Calculated properties

At the r2SCAN+D3(BJ) level, a neutral W-on-Y antisite in LiYW2O8 (space group P2/c) (48-atom cell) shows a calculated width of the largest electronic gap close to EF of 2.656 eV and a calculated energy gap between occupied and unoccupied states of 0.842 eV.

According to DFT (PBEsol), Co substituting for Li in K2LiAlH6 (space group Fm-3m) (1 in 4) has a total spin magnetic moment of the cell of 2 μ_B and a maximum spin magnetic moment on a single atom of 1.626 μ_B.

According to r2SCAN meta-GGA, the CoV(10-10) surface (space group P63/mmc) (d_slab = 12.2 Å) (remark: doubtful) has a near-Fermi-level density of states (DOS, window half-width ≈ 0.2 eV) of 0.919 states/eV per atom, a spin polarization near EF of -14.37 % and a maximum spin magnetic moment on a single atom of 1.857 μ_B.

At the optPBE-vdW level, a substitutional phosphorus impurity at the tin site in Si2GeSn (space group P-4m2) (substituted fraction x = 1/8) shows a calculated width of the largest electronic gap close to EF of 0.236 eV and a calculated energy gap between occupied and unoccupied states of 0.000 eV.

At the HSEsol level, the (10-11) surface of La3Y2 (space group R-3m) (9.3 Å film) shows an E_vac − EF of 3.13 eV.

At the r2SCAN meta-GGA level, the Ca2Ni3CuSi2(11-20) surface (space group P3m1) (d_slab = 9.9 Å) shows an avg. NN distance rNN of 2.424 Å, a z_max − z_min of the slab's atomic positions of 8.365 Å and a shortest interatomic distance of 2.236 Å.

According to SevenNet-0 (machine-learned potential), the Ba2Pt4InSn(10-10) surface (space group P-3m1) (d_slab = 12.0 Å) has an E_surf of 0.92 J m-2.

According to DFT (PBEsol), Cs2SnHg2Te4 (space group C2/m) has a cell volume per atom of 36.7 Å³/atom.

According to DFT (PBEsol), the MgLa2Y(1 0 0) surface (space group I-4m2) (d_slab = 9.9 Å) has a near-Fermi-level density of states (DOS, window half-width ≈ 0.2 eV) of 1.595 states/eV per atom.

According to DFT (PBEsol), Pd4Cu5 (space group Immm) has a near-Fermi-level density of states (DOS, window half-width ≈ 0.4 eV) of 0.627 states/eV per atom.

At the PET-OMat-S (machine-learned potential) level, the (11-20) surface of RuRhCoAl (space group P3m1) (8.2 Å film) shows an E_surf of 2.11 J m-2.

According to r2SCAN meta-GGA, the Bi3SbTe2(0 1 0) surface (space group C2/c) (d_slab = 13.9 Å) has an E_surf of 0.22 J m-2.

At the r2SCAN-L level, the Ca8Mg2Rh(0 0 1) surface (space group C2/m) (d_slab = 6.7 Å) (remark: doubtful: it includes the strain energy of another functional's geometry) shows an E_surf of 0.50 J m-2.

According to HISS, the RuNi5(0 0 1) surface (space group Pmmn) (d_slab = 10.0 Å) (remark: doubtful: it includes the strain energy of another functional's geometry) has an E_surf of 1.79 J m-2.

At the DFT-LDA level, a (11-20) film of Ba4CaTe5 (about 10 Å thick ({110} on the underlying cubic axes), with Sr for the outermost Ba) shows an ionization energy of 4.33 eV.

At the r2SCAN meta-GGA level, Rh7Co2 (space group P-31m) (remark: not the ground state) shows a lattice parameter a of 4.608 Å, a c lattice constant of 6.518 Å, a crystal density of 11.61 g/cm^3, an avg. NN distance rNN of 2.622 Å and a shortest interatomic distance of 2.621 Å.

At the r2SCAN meta-GGA level, ZrGaSe (space group P4/nmm) shows a near-Fermi-level density of states (DOS, window half-width ≈ 0.4 eV) of 0.466 states/eV per atom.

According to r2SCAN meta-GGA, skutterudite SrPt4Ge12 has a lattice parameter a of 8.683 Å. In the lab, it shows a = 8.66 Å (filled skutterudite).

According to HSE06 hybrid DFT, SrGeTeO6 (space group P312) has a cell volume per atom of 13.5 Å³/atom. Experiment gives it a volume of 13.34 Å³/atom (diffraction).

At the DFT (PBEsol) level, C16N8H48Br3Cl (space group P1) shows an effective mass of electrons of 1.03 m_e.

At the TASK level, a neutral fluorine interstitial defect in LaSc2BiO6 (space group Pmm2) (30 atoms/cell) shows a calculated width of the largest electronic gap close to EF of 3.789 eV and a calculated energy gap between occupied and unoccupied states of 0.369 eV.

According to rVV10, VIn7Se8 (space group P-6m2) (dopants close together) has a calculated energy gap between occupied and unoccupied states of 0.054 eV.

According to HSE06 hybrid DFT, the (100) surface of VO2 (space group I4/m) (15.0 Å film) has an ionization energy of 6.55 eV.

At the r2SCAN+D3(BJ) level, RbGaPH (space group P3m1) shows a calculated minimum direct energy gap of 2.174 eV.